Computed values

| Compound | Symmetry | Case | Functional | Remark | Result | expt. |
|---|---|---|---|---|---|---|
| rock-salt CaO | Fm-3m | +2.4% biaxial strain in the (001) plane | PBEsol | without LO-TO splitting | highest Γ-point phonon frequency 311 1/cm | unstrained CaO (Fm-3m): highest zone-centre phonon = 311 cm⁻¹ |
| GaBP2 | P3m1 | +2% biaxial strain in the (0001) plane | MACE-MPA-0+D3(BJ) (machine-learned potential) | - | elastic strain energy 5.926 meV atom⁻¹; avg. in-plane stress (+ = tension) 3.099 GPa | - |
| VTa2N3 | P-6m2 | - | PBEsol | without LO-TO splitting | highest Γ-point phonon frequency 644 1/cm | - |
| zinc-blende AlP | F-43m | -1% uniaxial strain along [111] | PBE | - | computed E_gap 1.5 eV | unstrained AlP (F-43m): band gap = 2.45 eV (300 K, indirect) |
| B2 LuMg | Pm-3m | - | PBEsol | - | DOS within ~0.2 eV of EF 1.109 states/eV per atom; Fermi-surface average of vF 3.797 10⁵ m/s; Voigt–Reuss–Hill shear modulus 26.66 GPa; Young's modulus (Voigt–Reuss–Hill average) 67.33 GPa; C11 60.50 GPa; C12 40.65 GPa | - |
| InGaAl2N4 | I-4 | - | PET-OMAD-S (machine-learned potential) | - | orientation-averaged phonon thermal conductivity at 300 K 50.06 W/(m K); lattice contribution to the thermal conductivity normal to the c axis at 300 K 52.18 W/(m K); κL,c(300 K) 45.82 W/(m K); direction-averaged lattice contribution to the thermal conductivity at 300 K with every element isotopically pure 51.11 W/(m K) | - |
| TiSiC2 | R3m | - | MACE-MPA-0 (machine-learned potential) | - | C44 57.37 GPa; Poisson's ratio from the Hill-averaged bulk and shear moduli 0.333; speed of sound (longitudinal, polycrystalline) 8.214 km/s; polycrystalline shear wave velocity 4.106 km/s; elastic Debye temperature θD 602.7 K | - |
| VTiGe2 | P4/mmm | - | MACE-MPA-0 (machine-learned potential) | - | Voigt–Reuss–Hill shear modulus 47.23 GPa; Young's modulus (Voigt–Reuss–Hill average) 126.1 GPa; C11 190.2 GPa; C12 157.2 GPa; C13 37.87 GPa; C33 301.7 GPa | - |
| cadmium telluride | - | - | PBEsol | - | volume per atom 34 A^3/atom | volume = 34.01 Å³/atom (diffraction) |
| SnSiO4 | I41/a | - | PBEsol | - | compression modulus 205 GPa | - |
| fluorite ceria | - | -1.5% biaxial strain in the (001) plane | r2SCAN | doubtful | directionally averaged hole effective mass (harmonic mean) 1.378 mₑ | - |
| Li3Au | Fm-3m | +3% uniaxial strain along [001] | SCAN | - | volume per atom 15 A^3/atom | unstrained Li3Au (Fm-3m): volume = 15.64 Å³/atom (diffraction) |
| hcp hafnium | - | +2.25% shear strain between [1-100] and [11-20] | PBEsol | - | mean distance to the closest neighbouring atom 3.089 Å; shortest Hf nearest-neighbour distance 3.089 Å; longest Hf bond length in the first coordination shell 3.190 Å | - |
| aluminum arsenide | - | +1% biaxial strain in the (111) plane | PBEsol | - | lowest zone-centre optic mode frequency (negative when imaginary) 346.2 1/cm; orientation-averaged phonon thermal conductivity at 300 K 71.53 W/(m K); lattice contribution to the thermal conductivity normal to the c axis at 300 K 71.28 W/(m K); κL,c(300 K) 72.02 W/(m K); direction-averaged lattice contribution to the thermal conductivity at 300 K with every element isotopically pure 71.53 W/(m K) | unstrained AlAs (sphalerite, F-43m): thermal conductivity = 84 W/(m K) (300 K); unstrained AlAs (zincblende, F-43m): thermal conductivity = 0.8 W/(cm K) |
| γ-molybdenum monocarbide | P-6m2 | - | PW91 | - | DOS within ~0.2 eV of EF 0.212 states/eV per atom; Fermi-surface average of vF 5.642 10⁵ m/s | - |
| LaCo2B2 | I4/mmm | +3% uniaxial strain along [001] | PBEsol+SOC | - | computed E_gap 0.0 eV | unstrained LaCo2B2 (I4/mmm): band gap = 0 eV (metallic, no gap) |